AgAu₂Sn (Pmm2, no. 25), lattice fixed to that of AgCu₂Sn
functional: LDA
density of states N(E) averaged over approximately EF ± 0.2 eV: 0.244 states/eV per atom

Mg₆O₅S (P2/m, no. 10)
functional: PBEsol
calculated bandgap: 1.92 eV

ScAuH₂F₂ (R3m, no. 160), at 1.5 gigapascals
functional: PBE+D3(BJ)
unit-cell parameter a: 3.282 Å
cell length c: 25.00 Å
mass density: 6.023 g/cm³
mean nearest-neighbour distance: 1.921 Å
shortest bond length from F to its first coordination sphere: 1.831 Å
longest F–X distance (X = first-shell neighbor): 2.337 Å

HfZr₂TiO₈ (Pm, no. 6), +3% biaxial strain parallel to (001)
functional: PBEsol
conduction-band effective mass: 1.12 m_0

TiTaAl6 (Cmmm), -1.5% biaxial strain in the (010) plane
functional: PBE
density of states N(E) averaged over approximately EF ± 0.2 eV: 0.278 states/eV per atom
strain energy Es: 7.080 meV/atom
average in-plane normal stress (+ tensile, − compressive): -4.764 GPa

half-Heusler ZrPdSn
functional: revPBE
Hill shear modulus: 54.17 GPa
Hill Young's modulus EH: 140.2 GPa
elastic constant C11: 173.4 GPa
elastic constant C12: 83.70 GPa
elastic constant C44: 61.47 GPa

In₂AsSb (P4̄m2, no. 115)
functional: MACE-MPA-0 (machine-learned potential)
remark: without LO-TO splitting
highest phonon wavenumber at q = 0 (without LO–TO splitting): 194 1/cm

RuCoNi (P2₁/m, no. 11), +1.5% biaxial strain parallel to (100)
functional: SCAN
density of states N(E) averaged over approximately EF ± 0.2 eV: 1.028 states/eV per atom
spin polarization around the Fermi energy: -12.34 %
largest local magnetic moment (spin contribution): 1.795 μB

WMoS₂Se₂ (P6̄m2, no. 187), at 8 gigapascals
functional: PBE+D3(BJ)
calculated bandgap: 0.41 eV
measured: WMoS2Se2 (alloy, P63/mmc): optical gap = 1.74 eV (nanostructure, UV-Vis absorbance)

LaAlNb2O8 (C2)
functional: MACE-MPA-0+D3(BJ) (machine-learned potential)
softest optical mode frequency at q = 0 (negative if unstable): 88.37 1/cm

Hg3Zn3OTe5 (P3m1)
functional: r2SCAN
heat of formation: -0.26 eV per atom

KLaAu₄O₈ (I4̄, no. 82), +1% biaxial strain parallel to (001)
functional: SevenNet-0 (machine-learned potential)
average volume per atom: 15.2 Å³/atom

fluorite-type SnO2 (Fm-3m)
functional: PW91
heat of formation: -1.42 eV per atom
measured: SnO2 (tetragonal, P42/mnm): formation enthalpy = -577.6 kJ/mol, or -1.995 eV/atom (298.15 K)

PbGa₂O₄ (Cc, no. 9), -0.75% biaxial strain parallel to (001)
functional: LDA
remark: doubtful
harmonic mean of the directional hole effective masses: 2.102 m_0

ZrMoC₂ (R3̄m, no. 166)
functional: PBE
heat of formation: -0.47 eV per atom

TiMn₂ (P6₃/mmc, no. 194)
functional: MACE-MPA-0 (machine-learned potential)
average volume per atom: 12.7 Å³/atom
measured: volume = 13.38 Å³/atom (diffraction)